Calculated properties

BiSbSe3, two-dimensional structure, biaxial strain ε_∥ = +0.75%
functional: PBE0@PBE
calculated E_gap: 1.67 eV

zinc-blende beryllium sulfide (F-43m)
functional: r²SCAN
V/N: 14.5 Å³ per atom

orthorhombic ordered Cs0.75Rb0.25Cl (Cmmm), under uniaxial strain of +2% in the [010] direction
functional: GGA-PBE
V/N: 36.2 Å³ per atom

hexagonal TiSiC2 (P6_3mc)
functional: GGA-PBE
remark: without LO-TO splitting
top zone-centre optical mode: 782 1/cm

Pb2STe (R-3m)
functional: PET-OMat-S (machine-learned potential)
ΔH_f: -0.46 eV/atom

RbMg2AsSe (I-4m2)
functional: PET-OMAD-S+D3(BJ) (machine-learned potential)
lowest Γ-point phonon frequency excluding acoustic modes (imaginary reported as negative): 23.27 1/cm

trigonal HfZr2O6 (hafnium zirconium oxide) (P-3m1), at a pressure of 8 GPa
functional: optB86b-vdW
reciprocal of the direction-averaged inverse hole effective mass: 0.716 mₑ

rhombohedral RbBe2BO3F2 (R32), (0001)-plane biaxial strain: -2.4%
functional: r²SCAN
calculated E_gap: 6.58 eV
experimental value: unstrained RbBe2BO3F2 (R32): optical gap 8.18 eV (UV absorption edge)

W2MoSi6 (C2/m), +2.4% uniaxial strain along [001]
functional: SevenNet-l3i5 (machine-learned potential)
E(ε) − E(0): 2.969 meV/atom
tension-positive uniaxial stress: 2.968 GPa

laurionite (HPbOCl)
functional: rev-vdW-DF2
longest Cl bond length in the first coordination shell: 2.627 Å

hexagonal InAlO3 (indium aluminum oxide) (P6_3/mmc)
functional: GGA-PBEsol
lowest Γ-point phonon frequency excluding acoustic modes (imaginary reported as negative): 91.03 1/cm

BaTiO3 (Amm2), -0.5% biaxial strain in the (001) plane
functional: LDA
calculated minimum direct band gap: 2.811 eV
experimental value: unstrained BaTiO3 (P4mm): smallest direct gap 3.05 eV (298 K, optical absorption)

trigonal Sc2InN3 (scandium indium nitride) (P-3m1)
functional: GGA-PBEsol
V/N: 11.6 Å³ per atom

monoclinic ordered Ge0.1Si0.9 (Cm), +2% axial strain along [010] at fixed cross-section
functional: GFN1-xTB (tight binding)
CBM effective mass: 0.37 mₑ

tetragonal HfTiNbN3 (hafnium titanium niobium nitride) (I4mm)
functional: GGA-PBE
ΔH_f: -1.51 eV/atom

orthorhombic SnAsGe2 (Pmm2), at a pressure of 4 GPa
functional: GGA-PBEsol
remark: doubtful
average DOS within approximately ±0.2 eV of the Fermi level: 0.375 states/eV per atom

rutile (titanium dioxide), (100)-plane biaxial strain: -1.5%
functional: PET-MAD-S 1.6 (machine-learned potential)
remark: without LO-TO splitting
top zone-centre optical mode: 792 1/cm
experimental value: unstrained TiO2 (rutile, P42/mnm): highest zone-centre phonon 826.6 cm⁻¹ (B2g mode, Raman scattering)

monoclinic ordered Si2.5Ge0.5Sb4 (Cc)
functional: PET-MAD-S 1.6 (machine-learned potential)
V/N: 30.2 Å³ per atom

cubic Ti-Ta compound TiTa (Pm-3m)
functional: EAM (force field)
ΔE relative to P3m1: 19.00 meV/atom

Ge3Si3N8 (C2), -2% biaxial strain in the (010) plane
functional: PET-OMat-S (machine-learned potential)
V/N: 10.5 Å³ per atom

orthorhombic InCu2VF7 (indium copper vanadium fluoride) (Imma)
functional: PBE+U
net spin moment: 0.27 μB per atom

B2 ruthenium aluminide (Pm-3m)
functional: GGA-PBEsol
average DOS within approximately ±0.2 eV of the Fermi level: 0.790 states/eV per atom
Fermi velocity averaged over the Fermi surface: 5.598 10⁵ m/s

trigonal TiTaN2 (titanium tantalum nitride) (P3m1), (0001)-plane biaxial strain: +0.8%
functional: GGA-PBE
average DOS within approximately ±0.2 eV of the Fermi level: 0.698 states/eV per atom
Fermi velocity averaged over the Fermi surface: 2.778 10⁵ m/s

monoclinic ZrPdGeSi (Pm)
functional: GGA-PBEsol
calculated E_gap: 0.00 eV